DFT results

Calculations on FeNi2O4 (space group Fd-3m, No. 227) with DFT (PBE) (remark: doubtful) yield a volume per atom of 9.6 Å³ per atom. Experimentally, unstrained ZnIn2Se4 (I-4) has a volume of 26.60 Å³/atom (diffraction). With PET-OMAD-S (machine-learned potential), we obtain for defect chalcopyrite zinc indium selenide ((001) biaxial strain, ε = +0.75%) a volume per atom of 26.6 Å³ per atom. With DFT (PBE), we obtain for Mg2CdZnO4 (space group P3m1) (P3m1 order with 20% unlike pairs) a volume per atom of 13.3 Å³ per atom. Measurements on V (Im-3m) find a volume of 13.82 Å³/atom (diffraction). Calculations on vanadium (V) (space group Im-3m, No. 229) with DFT (PBE) yield a volume per atom of 13.5 Å³ per atom. Calculations on ordered InP0.5Sb0.5 (space group Cm, No. 8) ((001) biaxial strain, ε = -1%) with DFT-LDA yield a volume per atom of 22.9 Å³ per atom. Calculations on InGaAlP3 (space group Imm2, No. 44) ((001) biaxial strain, ε = +2%) with DFT (PBEsol) yield a volume per atom of 22.3 Å³ per atom. Calculations on GeWO5 (space group Amm2, No. 38) with DFT (PBE) yield a volume per atom of 12.8 Å³ per atom. With rigid-ion Morse (force field), we obtain for ordered Mg0.75Zn0.25O (space group Pmmm, No. 47) a volume per atom of 9.4 Å³ per atom. Calculations on ordered Na2S0.5Se0.5 (space group P4/mmm, No. 123) ((001) biaxial strain, ε = +2%) with r2SCAN+D3(BJ) yield a volume per atom of 24.5 Å³ per atom. Calculations on chalcopyrite copper gallium telluride ((001) biaxial strain, ε = +0.8%) with r2SCAN+D3(BJ)-ATM yield a volume per atom of 27.1 Å³ per atom. Calculations on CaCrSi (space group P63/mmc) with DFT (PBE) yield a volume per atom of 21.7 Å³ per atom. In experiments on CuC5N3H4S (P21) at ambient pressure, the volume is 12.08 Å³/atom (293 K, diffraction). Calculations on CuC5N3H4S (space group P2_1, No. 4) (under 4 GPa) with CHGNet 0.3.0+D3(BJ) (machine-learned potential) yield a volume per atom of 9.1 Å³ per atom. Calculations on RbCoGaF6 (space group Imma) with PBE+U yield a volume per atom of 15.7 Å³ per atom. Calculations on ordered Sn0.125Si0.875 (space group P3m1, No. 156) (+3.6% axial strain in the [0001] direction) with r2SCAN meta-GGA yield a volume per atom of 22.3 Å³ per atom. Calculations on ordered CdS0.5Se0.5 (space group Cm, No. 8) (56% unlike-species pairs, Cm ordering) with r2SCAN meta-GGA yield a volume per atom of 27.1 Å³ per atom. Calculations on MgCdGa2Al2O8 (space group Imm2) (+2% uniaxial strain along [100]) with CHGNet 0.3.0 (machine-learned potential) yield a volume per atom of 10.9 Å³ per atom. In the lab, Nb (Im-3m) shows a volume of 17.98 Å³/atom (diffraction). Calculations on niobium metal (Nb) (space group Im-3m, No. 229) with LAK yield a volume per atom of 19.3 Å³ per atom. Calculations on ZrTa2C3 (space group C2/m, No. 12) ((001) biaxial strain, ε = +2.25%) with DFT (PBEsol) yield a volume per atom of 11.8 Å³ per atom. With DFT-LDA, we obtain for Ni2InSb (space group P21) (at 16 GPa) a volume per atom of 14.2 Å³ per atom. Calculations on NbMo3N4 (space group C2/m, No. 12) ((010) biaxial strain, ε = +0.5%) with PET-MAD-S 1.6 (machine-learned potential) yield a volume per atom of 10.3 Å³ per atom. In experiments on ZnCl2 (P21/c), the volume is 25.10 Å³/atom (diffraction). With PET-OMat-S+D3(BJ) (machine-learned potential), we obtain for ZnCl2 (space group Pna21) a volume per atom of 24.7 Å³ per atom. With PET-OMat-S (machine-learned potential), we obtain for BaCrSb2 (space group I4/mmm) (-1.6% uniaxial strain along [001]) a volume per atom of 31.0 Å³ per atom. With DFT (PBEsol), we obtain for Gd2SeP (space group R-3m) (+0.5% biaxial strain in the (0001) plane) a volume per atom of 23.4 Å³ per atom. With DFT (PBEsol), we obtain for WHf2SiO8 (space group Imm2, No. 44) a volume per atom of 10.8 Å³ per atom. With PET-OMAD-S (machine-learned potential), we obtain for GeBi2S2Te2 (space group Imm2, No. 44) (under 1.5 GPa) a volume per atom of 27.8 Å³ per atom. Calculations on MgSnN2 (space group P3m1) (+0.8% biaxial strain in the (11-20) plane) with WC yield a volume per atom of 14.6 Å³ per atom. With DFT (PBE), we obtain for RuNiGeSi (space group P2_1/m, No. 11) a volume per atom of 13.8 Å³ per atom. Calculations on Ga4PAs3 (space group R3m) (-3% uniaxial strain along [0001]) with PET-OMAD-S (machine-learned potential) yield a volume per atom of 21.6 Å³ per atom. With SevenNet-0 (machine-learned potential), we obtain for Sc3InBN5 (space group R3m, No. 160) a volume per atom of 10.3 Å³ per atom. With PET-OMat-S (machine-learned potential), we obtain for GeSiO4 (space group I-4) (+1.2% biaxial strain in the (110) plane) a volume per atom of 16.2 Å³ per atom. With DFT (PBE), we obtain for AuTlO2 (space group P6_3/mmc, No. 194) a volume per atom of 17.1 Å³ per atom. Experiment gives NaAu2 (Fd-3m) at ambient pressure a volume of 20.16 Å³/atom (diffraction). With DFT (PBE), we obtain for C15 NaAu2 (under 2.5 GPa) a volume per atom of 20.2 Å³ per atom.